PBEsol+SOC run on MnPt2Al (space group Cmmm, no. 65) (remark: not the ground state) finished: density of states N(E) averaged over approximately E_F ± 0.2 eV = 0.458 states/eV per atom, highest spin moment of any atom = 3.591 μB, largest magnitude of the atomic orbital moment μ_L = 0.046 μB
DFT-r2SCAN run on IrCuAl2 (space group Cmme, no. 67) finished: density of states N(E) averaged over approximately E_F ± 0.2 eV = 0.072 states/eV per atom
r²SCAN+SOC run on Ti3TaTl2C2 (space group P3m1), at 1.5 GPa finished: density of states N(E) averaged over approximately E_F ± 0.2 eV = 0.335 states/eV per atom
r²SCAN+rVV10 run on CuAu-type NiPt finished: density of states N(E) averaged over approximately E_F ± 0.2 eV = 0.989 states/eV per atom, average Fermi velocity = 4.150 10⁵ m/s, spin polarization around the Fermi energy = -61.41 %, highest spin moment of any atom = 0.937 μB; vs experiment: Ni0.5Pt0.5 (alloy, Fm-3m): ordered moment = 0.28 μB (for Ni, magnetic diffuse neutron scattering)
DFT-r2SCAN run on Fe3PtNi4 (space group C2/m), -3% biaxial strain in the (010) plane finished: density of states N(E) averaged over approximately E_F ± 0.2 eV = 0.524 states/eV per atom, spin polarization around the Fermi energy = -47.05 %, highest spin moment of any atom = 3.017 μB
LDA (VWN) run on ZrGe2 (space group P6222, no. 180) finished: density of states N(E) averaged over approximately E_F ± 0.2 eV = 0.421 states/eV per atom
vdW-DF-C09 run on V6RuCo (space group Pm-3, no. 200) finished: density of states N(E) averaged over approximately E_F ± 0.2 eV = 0.862 states/eV per atom
AM05 run on Co2PdPt4 (space group I4mm, no. 107) finished: density of states N(E) averaged over approximately E_F ± 0.2 eV = 1.226 states/eV per atom, spin polarization around the Fermi energy = -30.69 %, highest spin moment of any atom = 1.950 μB
DFT-PBEsol run on ScS (space group P63/mmc) finished: density of states N(E) averaged over approximately E_F ± 0.2 eV = 0.586 states/eV per atom, average Fermi velocity = 4.083 10⁵ m/s, G_VRH = 69.61 GPa, VRH-averaged elastic modulus E = 172.4 GPa, C11 = 174.5 GPa, C12 = 56.66 GPa
AM05 run on Ti2Cr2C3N (space group R-3m, no. 166) finished: density of states N(E) averaged over approximately E_F ± 0.2 eV = 0.466 states/eV per atom
LAK run on NiCuAl2 (space group P4/mmm, no. 123) finished: density of states N(E) averaged over approximately E_F ± 0.2 eV = 0.229 states/eV per atom, average Fermi velocity = 9.078 10⁵ m/s
WC run on PtCo3Al4 (space group Im-3m, no. 229) finished: density of states N(E) averaged over approximately E_F ± 0.2 eV = 0.445 states/eV per atom, spin polarization around the Fermi energy = 47.34 %, highest spin moment of any atom = 0.484 μB